BaVSn$_{2}$F$_{8}$ (P$\bar{1}$, No. 2); vdW-DF2; computed energy gap: 0.20 eV
AuRhO2 (P63/mmc), (10-10) surface, 8.0 Å film; hybrid DFT (HSE06); computed energy gap: 0.97 eV
Zr$_{6}$CuAs$_{2}$ (P$\bar{6}$2m, No. 189), (10$\bar{1}$0) facet, 12.8 Å film; hybrid DFT (HSE06); computed energy gap: 0.00 eV
ScHfP$_{2}$ (R$\bar{3}$m, No. 166), (11$\bar{2}$0) facet, 12.9 Å film; HSE12s; computed energy gap: 0.00 eV
Y5SiTe5 (C2/m); HISS; computed energy gap: 0.00 eV
In2Al (C2/c), (001) surface, 11.1 Å film; hybrid DFT (HSE06); computed energy gap: 0.00 eV
BiSbSTeSe (Cm, No. 8); rev-vdW-DF2; computed energy gap: 0.39 eV
WRuGe2 (Fm-3m), (110) surface, 4.3 Å film; hybrid DFT (HSE06); computed energy gap: 0.00 eV
SrCo$_{2}$N$_{2}$ (I4/mcm, No. 140); HSEsol; computed energy gap: 0.00 eV
lead metastannate (C2/m, No. 12), (110) facet, 12.7 Å film; DFT (PBEsol); computed energy gap: 1.96 eV [measured: bulk PbSnO3 (Fd-3m): band gap = 2.8 eV (powder, UV-vis diffuse reflectance)]
hafnium(IV) sulfide (R$\bar{3}$m, No. 166); DFT (LDA); computed energy gap: 0.58 eV [measured: HfS2 (1T layered, P-3m1): band gap = 2.0 eV]
scandium sesquitelluride (Fddd, No. 70), (001) facet, 18.2 Å film; HISS; computed energy gap: 1.25 eV